CdSiTe<sub>2</sub> (#187), at the lattice parameters of CdSiSe<sub>2</sub> / LDA+SOC / calculated E<sub>g</sub> 0.0 eV
sarcopside-type Ni<sub>3</sub>P<sub>2</sub>O<sub>8</sub>, under an applied pressure of 9 GPa / PBE+U / largest atomic spin magnetic moment 1.809 Bohr magnetons
K2PdH4 (I4/mmm) / HSE06@PBE / calculated E<sub>g</sub> 4.0 eV
HfC (#160) / GGA-PBE / mass per unit volume 9.955 g cm⁻³ / avg. NN distance r<sub>NN</sub> 2.168 Å / a 3.633 Å / unit-cell parameter c 41.71 Å / ⟨d⟩ from the Hf site to its 4 NNs 2.181 Å; vs experiment: HfC (rocksalt, Fm-3m): density = 12.3 g/cm³ (298 K)
marcasite-type RuP<sub>2</sub> (#58) / rev-vdW-DF2 / calculated E<sub>g</sub> 0.5 eV; vs experiment: band gap = 1.0 eV (powder, 300 K, handbook value)
Ba<sub>2</sub>PbSnSe<sub>6</sub> (#123) / SevenNet-l3i5 (machine-learned potential) / lowest ω<sub>opt</sub>(Γ) (< 0 if imaginary) -66.45 cm-1
RuCo<sub>2</sub>Ni<sub>2</sub>Si<sub>10</sub> (#166) / SevenNet-l3i5 (machine-learned potential) / Voigt–Reuss–Hill shear modulus 25.82 GPa / Hill-averaged Young's modulus 73.74 GPa / elastic stiffness c11 198.6 GPa / elastic stiffness c12 146.0 GPa / elastic stiffness c13 153.4 GPa / elastic stiffness c33 240.2 GPa
CSn<sub>3</sub>O<sub>8</sub> (#160) / PBE0@PBE / calculated lowest direct bandgap 2.909 eV
MoSi2-type Hf<sub>2</sub>Cu / GGA-PBE / electronic density of states near the Fermi level (within about 0.2 eV) 0.508 states/eV per atom / ⟨v<sub>F</sub>⟩ 3.711 10⁵ m/s
Ga<sub>2</sub>AlSb<sub>3</sub> (#9) / PBE0 / calculated E<sub>g</sub> 1.6 eV
Hg<sub>3</sub>ZnS<sub>2</sub>Se<sub>2</sub> (#8), at the lattice parameters of Cd<sub>3</sub>ZnS<sub>2</sub>Se<sub>2</sub> / HSE03 / calculated E<sub>g</sub> 0.5 eV
WReS<sub>2</sub>Se<sub>2</sub> (#6), (001) plane strained biaxially by +4.5%, remaining dimensions unchanged / LDA / strain-induced change in total energy 42.44 meV/atom / mean in-plane stress (negative in compression) 7.771 GPa
WS3 (Pm-3m) / r²SCAN / electronic density of states near the Fermi level (within about 0.2 eV) 0.604 states/eV per atom / ⟨v<sub>F</sub>⟩ 5.418 10⁵ m/s / Voigt–Reuss–Hill shear modulus 46.45 GPa / Hill-averaged Young's modulus 121.1 GPa / elastic stiffness c11 229.2 GPa / elastic stiffness c12 39.48 GPa
ordered Hf<sub>0.75</sub>Ti<sub>0.25</sub>O<sub>2</sub> (#21) / GGA-PBEsol / enthalpy of formation -3.5 eV atom⁻¹
orthorhombic NaTaO3 (Pnma) / PET-MAD-S 1.6 (machine-learned potential) / volume per atom 12 Å³/atom; vs experiment: volume = 11.74 Å³/atom (diffraction)
In<sub>2</sub>SbBi (#99) / LDA / bulk modulus K 42 GPa
SnOS (#198) / r²SCAN0 / calculated E<sub>g</sub> 1.5 eV
GeSe, two-dimensional crystal, in-plane uniaxial ε = +2%, ⊥ shortest lattice translation, other dimensions kept constant / GGA-PBEsol / avg. NN distance r<sub>NN</sub> 2.506 Å / vertical height h between the lowest and highest atoms 2.620 Å / d<sub>min</sub>(Se–first shell) 2.506 Å / longest Se bond length in the first coordination shell 2.660 Å
CuAu-ordered InGaP2 (P-4m2) / r²SCAN+D3(BJ) / calculated E<sub>g</sub> 1.4 eV; vs experiment: Ga0.5In0.5P (alloy, F-43m): band gap = 1.98 eV
Eu<sub>2</sub>ZnAl<sub>3</sub> (#166) / MACE-MPA-0 (machine-learned potential) / lowest ω<sub>opt</sub>(Γ) (< 0 if imaginary) 99.31 cm-1
HfZrGe<sub>2</sub>O<sub>8</sub> (#82) / HSE06 / calculated E<sub>g</sub> 5.7 eV
Nb2CN (Imma), +1% uniaxial strain along [100], other dimensions held / GGA-PBE / strain-induced change in total energy 1.864 meV/atom / longitudinal stress in uniaxial tension (+) or compression (−) 5.225 GPa
ZrAs (Fm-3m), +0.5% biaxial strain in the (001) plane / GGA-PBEsol / electronic density of states near the Fermi level (within about 0.2 eV) 0.501 states/eV per atom / ⟨v<sub>F</sub>⟩ 7.299 10⁵ m/s / mean in-plane stress (negative in compression) 1.639 GPa
orthorhombic CsAlH<sub>4</sub> / GGA-PBE (remark: doubtful) / volume per atom 20 Å³/atom
IrSi (#59), under an applied pressure of 8 GPa / PW91 / electronic density of states near the Fermi level (within about 0.2 eV) 0.445 states/eV per atom / ⟨v<sub>F</sub>⟩ 5.169 10⁵ m/s
YGa<sub>2</sub>N<sub>3</sub> (#156) / GGA-PBE / volume per atom 14 Å³/atom
C, two-dimensional crystal, +2% equibiaxial in-plane strain / AIREBO (force field) / strain-induced change in total energy 25.73 meV/atom / average in-plane stress (tensile positive) 7.691 N/m
SnSi<sub>5</sub>C<sub>6</sub> (#156), uniaxial strain ∥ [0001]: +2.4% / GFN1-xTB (tight binding) / calculated E<sub>g</sub> 1.8 eV
ordered FeS<sub>0.5</sub>Se<sub>0.5</sub> (#21) / WC / electronic density of states near the Fermi level (within about 0.4 eV) 1.221 states/eV per atom / largest atomic spin magnetic moment 2.560 Bohr magnetons
PtCo<sub>5</sub>Pd<sub>2</sub> (#156) / MACE-MPA-0 (machine-learned potential) / Voigt–Reuss–Hill shear modulus 68.17 GPa / Hill-averaged Young's modulus 183.3 GPa / elastic stiffness c11 324.7 GPa / elastic stiffness c12 154.2 GPa / elastic stiffness c13 118.4 GPa / elastic stiffness c33 334.4 GPa
trigonal Se (#154) / PBE+D3(BJ) / Voigt–Reuss–Hill shear modulus 20.17 GPa / Hill-averaged Young's modulus 49.25 GPa / elastic stiffness c11 38.73 GPa / elastic stiffness c12 9.97 GPa / elastic stiffness c13 28.32 GPa; vs experiment: shear modulus = 6.46 GPa (gray), Young's modulus = 23.4 GPa (trigonal, isotropic value calculated from elastic data), C11 = 19.8 GPa (at room temperature, on a single crystal), C12 = 6.6 GPa (at room temperature, on a single crystal), C13 = 20.2 GPa (single crystal)
Cu (I4/mmm) / GFN1-xTB (tight binding) (remark: doubtful: the cell is unstable against strain in DFT) / elastic stiffness c11 64.44 GPa / elastic stiffness c12 78.46 GPa / elastic stiffness c13 68.22 GPa / elastic stiffness c33 90.88 GPa / elastic stiffness c44 29.42 GPa